Formula  Symmetry  System  Functional  Volume [Å^3/atom]  experiment
ScGaN2  P3m1  -1.5% uniaxial strain along [1-100]  DFT (LDA)  12.4  -
Ti₃NbCN₃  P3m1, #156  -  DFT-PBEsol  10.0  -
Zr2CAs  R3m  -  TPSS  16.5  -
LaYIr2B2N2  P4mm  -  PET-OMat-S (machine-learned potential)  13.7  -
Al₃InAs₄  Pmm2, #25  -  DFT-r2SCAN  24.1  -
Tl₄CdSb₄Te  R3m, #160  -  DFT-HSE06  36.8  -
AlZrSe  P4/nmm, #129  -  DFT-PBEsol  19.3  -
Al₄Cu₃Pt  P4/mmm, #123  -  DFT-PBEsol  13.4  -
SnNi₄Ag  F4̄3m, #216  -  DFT-r2SCAN  13.1  -
In2Ga3AlP6  Pmm2  -  GFN1-xTB (tight binding)  23.2  -
InZn₃ScO₆  R3m, #160  at 2 GPa  r²SCAN+rVV10  12.1  -
InCo₂Sc  Fm3̄m, #225  -  DFT-HSE06  14.5  -
Au₂WNb₂  I4/mmm, #139  -  MACE-MPA-0 (machine-learned potential)  17.5  -
InPt₃  Cmmm, #65  -  DFT-r2SCAN  16.3  InPt3 (Pm-3m): volume = 15.86 Å³/atom (diffraction)
Hf₂ZrS₂Se₄  C2, #5  -  rVV10  25.0  -
double perovskite NbLa₂LiO₆  -  +1% biaxial strain in the (001) plane  DFT-r2SCAN  13.0  -